Simulation summary

PdCs2O2 (Immm); r2SCAN meta-GGA; conduction-band effective mass 1.25 m₀
HgBe4Te5 (I-4m2); MGGAC; conduction-band effective mass 1.02 m₀
TiSnCl6 (Fm-3m); r2SCAN meta-GGA (remark: doubtful); conduction-band effective mass 3.64 m₀
CuAu-ordered InGaP2 (P-4m2), on the lattice of InAlP2; DFT (PBEsol); conduction-band effective mass 0.08 m₀; vs expt.: InGaP2 (alloy, F-43m): electron mass 0.092 m_e (film, optically detected cyclotron resonance)
Ba3In2O6 (I4/mmm); r2SCAN meta-GGA; conduction-band effective mass 0.36 m₀
C7H8S (P21); HSE06+D3(BJ); conduction-band effective mass 1.28 m₀
Ga4Al3Sb4As3 (Imm2); r2SCAN+SOC (remark: doubtful); conduction-band effective mass 0.08 m₀
Ba2Na4Sn2SeS5Te2 (Cm); vdW-DF (remark: doubtful); conduction-band effective mass 0.89 m₀
CaZnO2 (Pmmn); HSEsol; conduction-band effective mass 0.32 m₀
SrPb2Te3 (P-3m1); SCAN; conduction-band effective mass 0.19 m₀
C4H6N2O4 (P-1), at 2 GPa; r2SCAN+D3(BJ) (remark: doubtful); conduction-band effective mass 4.30 m₀
WMo3Mg4N8 (Imm2), ε_biax = -3% in the (001) plane, all other strains zero; r2SCAN meta-GGA; conduction-band effective mass 0.58 m₀